Benchmark for K2FeGe3Se8 (P21)

Band gap. In the lab it is 1.95 eV (monoclinic). Calculations give 0.00 eV with vdW-DF-cx, 0.00 eV with DFT-PBEsol, 0.14 eV with DFT-PBE, 0.00 eV with vdW-DF3-opt2, 2.39 eV with B3LYP, on the r²SCAN+rVV10 structure, 3.03 eV with PBE0, 2.33 eV with hybrid DFT (HSE06), 0.00 eV with DFT (LDA), 0.00 eV with optB86b-vdW, 0.70 eV with LAK, 1.72 eV with r²SCANh, on the r²SCAN+rVV10 structure, 2.18 eV with HSE06, on the r²SCAN+rVV10 structure, 3.31 eV with r²SCAN0 and 0.58 eV with DFT (r2SCAN).

Volume. Measurements give 28.22 Å³/atom (153 K, diffraction). Calculations give 28.62 Å³/atom with r²SCAN+D4, 31.03 Å³/atom with hybrid DFT (HSE06), 30.4 Å³/atom with LAK, 28.78 Å³/atom with HSEsol, 29.83 Å³/atom with r²SCANh, 27.85 Å³/atom with vdW-DF3-opt2, 28.27 Å³/atom with rev-vdW-DF2, 25.96 Å³/atom with DFT (LDA), 30.93 Å³/atom with PBE0, 30.87 Å³/atom with DFT-PBE, 28.25 Å³/atom with r²SCAN+rVV10, 27.77 Å³/atom with vdW-DF-cx, 27.76 Å³/atom with DFT-PBEsol and 29.59 Å³/atom with DFT (r2SCAN).